PET-OMat-S (machine-learned potential) gives Ni2PtCoIr4 (P-4m2) (2:2 superlattice) a cell volume per atom of 13.3 Å3/atom.
HSE12+SOC gives Sc3GeS2 (Immm) a cell volume per atom of 18.7 Å3/atom.
As measured, TiSe (P63/mmc) has a volume of 17.06 Å³/atom (diffraction). r²SCAN+rVV10 predicts that NiAs-type TiSe (P6_3/mmc) has a cell volume per atom of 17.0 Å3/atom.
PBEsol predicts that GaAlCu2Sr2N2 (P4mm) (1:1 superlattice) has a cell volume per atom of 16.9 Å3/atom.
Measurements on MoCaO4 (I41/a) find a volume of 12.99 Å³/atom (298 K, diffraction). HSE06 predicts that scheelite-type MoCaO4 has a cell volume per atom of 13.1 Å3/atom.
r2SCAN gives Zn2RbCsP2 (P-3m1) a cell volume per atom of 27.2 Å3/atom.
r2SCAN gives BiHgAs (R3m) (remark: doubtful: it relaxed to a cell whose proportions differ from the given one's by over 8%) a cell volume per atom of 31.7 Å3/atom.
HSE06 predicts that Sr2MgZnP2F2 (P21/m) (2 + 2 superlattice) has a cell volume per atom of 19.1 Å3/atom.